1. MgPb2SnSe4 in C2/m: DFT (PBEsol) Voigt–Reuss–Hill shear modulus 28.44 GPa, VRH-averaged elastic modulus E 72.83 GPa, ν_VRH 0.281, vL (polycrystal) 3.653 km/s, S-wave velocity of the polycrystalline material 2.017 km/s
2. CdK₂FCl₃ in Immm, no. 71: hybrid DFT (HSE06) Voigt–Reuss–Hill shear modulus 10.88 GPa, VRH-averaged elastic modulus E 28.77 GPa, max. Γ phonon freq. (computed cell) 388.0 cm^-1, ν_VRH 0.322, vL (polycrystal) 3.828 km/s, S-wave velocity of the polycrystalline material 1.963 km/s
3. Sc₂SbBi in P6₃/mmc, no. 194: SevenNet-l3i5 (machine-learned potential) Voigt–Reuss–Hill shear modulus 20.06 GPa, VRH-averaged elastic modulus E 53.65 GPa, elastic modulus C11 68.53 GPa, elastic modulus C12 40.57 GPa, elastic modulus C13 51.16 GPa, elastic modulus C33 79.16 GPa
4. BiSrNa₂F in P4/mmm, no. 123: PET-MAD-S 1.6 (machine-learned potential) Voigt–Reuss–Hill shear modulus 28.36 GPa, VRH-averaged elastic modulus E 68.14 GPa, elastic modulus C11 85.22 GPa, elastic modulus C12 16.19 GPa, elastic modulus C13 16.39 GPa, elastic modulus C33 74.59 GPa
5. ZnBa₃O₄ in R-3c, no. 167: rigid-ion Morse (force field) Voigt–Reuss–Hill shear modulus 30.22 GPa, VRH-averaged elastic modulus E 77.59 GPa, elastic modulus C11 112.4 GPa, elastic modulus C12 42.29 GPa, elastic modulus C13 33.36 GPa, elastic modulus C33 97.46 GPa
6. Zn₃HfIn₂ in P4/mmm, no. 123: PET-OMAD-S (machine-learned potential) Voigt–Reuss–Hill shear modulus 11.25 GPa, VRH-averaged elastic modulus E 32.12 GPa, elastic modulus C11 84.50 GPa, elastic modulus C12 81.75 GPa, elastic modulus C13 62.48 GPa, elastic modulus C33 85.85 GPa
7. Ba6ZrSe6S2 in I4/mmm: PET-OMAD-S+D3(BJ) (machine-learned potential) Voigt–Reuss–Hill shear modulus 22.66 GPa, VRH-averaged elastic modulus E 57.76 GPa, max. Γ phonon freq. (computed cell) 242.0 cm^-1, mixing energy relative to Ba₆ZrS₈ and Ba₆ZrSe₈ in the Fm-3m structure 8.612 meV atom⁻¹, ν_VRH 0.275, vL (polycrystal) 3.898 km/s
8. AuCuRh₈ in P4/m, no. 83: PET-MAD-S 1.6 (machine-learned potential) Voigt–Reuss–Hill shear modulus 104.9 GPa, VRH-averaged elastic modulus E 272.1 GPa, max. Γ phonon freq. (computed cell) 222.7 cm^-1, mixing energy relative to Rh₄Cu and Rh₄Au in the I4/m structure 0.236 meV atom⁻¹, ν_VRH 0.296, vL (polycrystal) 5.298 km/s
9. half-Heusler IrNbGe in F-43m, no. 216: DFT (LDA) Voigt–Reuss–Hill shear modulus 82.79 GPa, VRH-averaged elastic modulus E 220.4 GPa, elastic modulus C11 299.7 GPa, elastic modulus C12 176.4 GPa, elastic modulus C44 100.8 GPa
10. Zn2SiGePAs3 in P1: MACE-MPA-0+D3(BJ) (machine-learned potential) Voigt–Reuss–Hill shear modulus 31.85 GPa, VRH-averaged elastic modulus E 84.44 GPa, max. Γ phonon freq. (computed cell) 439.4 cm^-1, mixing energy relative to Zn₂Si₂PAs₃ and Zn₂Ge₂PAs₃ in the C2 structure -3.773 meV atom⁻¹, ν_VRH 0.326, vL (polycrystal) 5.090 km/s
11. BaAuNaTeSe in P2, no. 3: PET-OMat-S (machine-learned potential) Voigt–Reuss–Hill shear modulus 8.23 GPa, VRH-averaged elastic modulus E 22.16 GPa, max. Γ phonon freq. (computed cell) 214.5 cm^-1, mixing energy relative to NaAuBaSe₂ and NaAuBaTe₂ in the P2/c structure 7.319 meV atom⁻¹, ν_VRH 0.346, vL (polycrystal) 2.520 km/s
12. BeZn4STe4 in I-4: MACE-MPA-0 (machine-learned potential) Voigt–Reuss–Hill shear modulus 24.75 GPa, VRH-averaged elastic modulus E 63.96 GPa, elastic modulus C11 77.35 GPa, elastic modulus C12 34.10 GPa, elastic modulus C13 41.25 GPa, elastic modulus C33 74.45 GPa
13. Al₂GaB₂Sb₅ in R3m, no. 160: DFT (PBEsol) Voigt–Reuss–Hill shear modulus 35.91 GPa, VRH-averaged elastic modulus E 90.73 GPa, elastic modulus C11 109.6 GPa, elastic modulus C12 37.84 GPa, elastic modulus C13 34.12 GPa, elastic modulus C33 147.3 GPa
14. RbLiZnF6 in P312: DFT (PBEsol) Voigt–Reuss–Hill shear modulus 8.91 GPa, VRH-averaged elastic modulus E 24.08 GPa, elastic modulus C11 39.50 GPa, elastic modulus C12 25.09 GPa, elastic modulus C13 18.83 GPa, elastic modulus C33 38.41 GPa
15. Nb₇Ta₂ in C2/m, no. 12: PET-MAD-S 1.6 (machine-learned potential) Voigt–Reuss–Hill shear modulus 16.87 GPa, VRH-averaged elastic modulus E 48.16 GPa, ν_VRH 0.427, vL (polycrystal) 3.606 km/s, S-wave velocity of the polycrystalline material 1.283 km/s, Debye temperature ΘD from the average sound velocity 164.9 K
16. SnAu₂MgBa in I-4m2, no. 119: SevenNet-0 (machine-learned potential) Voigt–Reuss–Hill shear modulus 12.97 GPa, VRH-averaged elastic modulus E 35.86 GPa, elastic modulus C11 67.25 GPa, elastic modulus C12 37.71 GPa, elastic modulus C13 45.55 GPa, elastic modulus C33 66.63 GPa
17. CuAu-ordered AlCuSe₂: DFT (PBEsol) Voigt–Reuss–Hill shear modulus 28.34 GPa, VRH-averaged elastic modulus E 75.39 GPa, elastic modulus C11 122.3 GPa, elastic modulus C12 40.25 GPa, elastic modulus C13 60.75 GPa
18. RbCsTe₂ in Pmc2₁, no. 26: PET-OMAD-S (machine-learned potential) Voigt–Reuss–Hill shear modulus 8.26 GPa, VRH-averaged elastic modulus E 20.62 GPa, max. Γ phonon freq. (computed cell) 158.9 cm^-1, mixing energy relative to CsTe and RbTe in the Pbam structure 5.892 meV atom⁻¹, ν_VRH 0.248, vL (polycrystal) 2.251 km/s
19. Pt₃Rh in P4/mmm, no. 123: PET-OMAD-S (machine-learned potential) Voigt–Reuss–Hill shear modulus 83.78 GPa, VRH-averaged elastic modulus E 227.8 GPa, elastic modulus C11 403.6 GPa, elastic modulus C12 183.1 GPa, elastic modulus C13 228.2 GPa, elastic modulus C33 351.1 GPa; vs experiment: Pt3Rh (alloy, Fm-3m): Young's modulus 201.3 GPa (compiled from Darling)
20. CaZnSi2N4 in I-4: PET-MAD-S 1.6 (machine-learned potential) Voigt–Reuss–Hill shear modulus 84.72 GPa, VRH-averaged elastic modulus E 216.9 GPa, elastic modulus C11 312.2 GPa, elastic modulus C12 93.44 GPa, elastic modulus C13 138.8 GPa, elastic modulus C33 166.8 GPa
21. Zn₄SrBa in Imm2, no. 44: PET-OMat-S (machine-learned potential) (remark: doubtful: it relaxed to a cell whose proportions differ from the given one's by over 8%) Voigt–Reuss–Hill shear modulus 7.49 GPa, VRH-averaged elastic modulus E 20.45 GPa, ν_VRH 0.365, vL (polycrystal) 2.609 km/s, S-wave velocity of the polycrystalline material 1.204 km/s, Debye temperature ΘD from the average sound velocity 136.2 K
22. CuRuSr₂Si₂ in P-4m2, no. 115: PET-MAD-S 1.6 (machine-learned potential) Voigt–Reuss–Hill shear modulus 21.55 GPa, VRH-averaged elastic modulus E 50.07 GPa, elastic modulus C11 96.29 GPa, elastic modulus C12 13.52 GPa, elastic modulus C13 21.42 GPa, elastic modulus C33 15.18 GPa
23. Ga₂IrRuY in I-4m2, no. 119: PET-OMat-S (machine-learned potential) Voigt–Reuss–Hill shear modulus 39.02 GPa, VRH-averaged elastic modulus E 106.2 GPa, elastic modulus C11 192.6 GPa, elastic modulus C12 84.51 GPa, elastic modulus C13 102.2 GPa, elastic modulus C33 180.9 GPa
24. AlIn₄P₂N₃ in Imm2, no. 44: DFT (PBEsol) Voigt–Reuss–Hill shear modulus 44.15 GPa, VRH-averaged elastic modulus E 116.3 GPa, max. Γ phonon freq. (computed cell) 535.6 cm^-1, mixing energy relative to In₄AlP₅ and In₄AlN₅ in the Imm2 structure 143.7 meV atom⁻¹, ν_VRH 0.317, theoretical Vickers hardness (Hv, empirical model) 6.667 GPa
25. LaAcCs₂S₃O in Pm, no. 6: DFT (PBEsol) Voigt–Reuss–Hill shear modulus 18.54 GPa, VRH-averaged elastic modulus E 47.22 GPa, ν_VRH 0.274, vL (polycrystal) 3.438 km/s, S-wave velocity of the polycrystalline material 1.919 km/s
26. RhMoV₂ in Fm-3m, no. 225: PET-OMat-S (machine-learned potential) Voigt–Reuss–Hill shear modulus 78.76 GPa, VRH-averaged elastic modulus E 210.4 GPa, elastic modulus C11 335.6 GPa, elastic modulus C12 152.2 GPa, elastic modulus C44 71.14 GPa, ν_VRH 0.336
27. AuNi₂ in I4/mmm, no. 139: PET-OMat-S (machine-learned potential) Voigt–Reuss–Hill shear modulus 46.91 GPa, VRH-averaged elastic modulus E 128.9 GPa, elastic modulus C11 221.8 GPa, elastic modulus C12 146.3 GPa, elastic modulus C13 161.2 GPa, elastic modulus C33 174.2 GPa
28. Zn₂SrO₃ in Immm, no. 71: DFT (PBEsol) Voigt–Reuss–Hill shear modulus 57.60 GPa, VRH-averaged elastic modulus E 150.8 GPa, ν_VRH 0.309, vL (polycrystal) 5.870 km/s, S-wave velocity of the polycrystalline material 3.086 km/s
29. W₂InAlO₈ in P-3m1, no. 164: PET-OMat-S (machine-learned potential) Voigt–Reuss–Hill shear modulus 24.42 GPa, VRH-averaged elastic modulus E 60.10 GPa, elastic modulus C11 120.5 GPa, elastic modulus C12 53.84 GPa, elastic modulus C13 14.84 GPa, elastic modulus C33 27.93 GPa
30. Al₅P₃As₂ in Imm2, no. 44: PET-OMAD-S (machine-learned potential) Voigt–Reuss–Hill shear modulus 39.50 GPa, VRH-averaged elastic modulus E 101.2 GPa, ν_VRH 0.281, theoretical Vickers hardness (Hv, empirical model) 5.964 GPa, vL (polycrystal) 6.649 km/s, S-wave velocity of the polycrystalline material 3.669 km/s
31. Ba4Au2AsP in P2/m: DFT (PBEsol) Voigt–Reuss–Hill shear modulus 14.24 GPa, VRH-averaged elastic modulus E 36.70 GPa, ν_VRH 0.288, vL (polycrystal) 2.787 km/s, S-wave velocity of the polycrystalline material 1.520 km/s
32. BaKSb in P6₃/mmc, no. 194: DFT (PBEsol) Voigt–Reuss–Hill shear modulus 14.46 GPa, VRH-averaged elastic modulus E 36.36 GPa, elastic modulus C11 45.63 GPa, elastic modulus C12 24.78 GPa, elastic modulus C13 9.25 GPa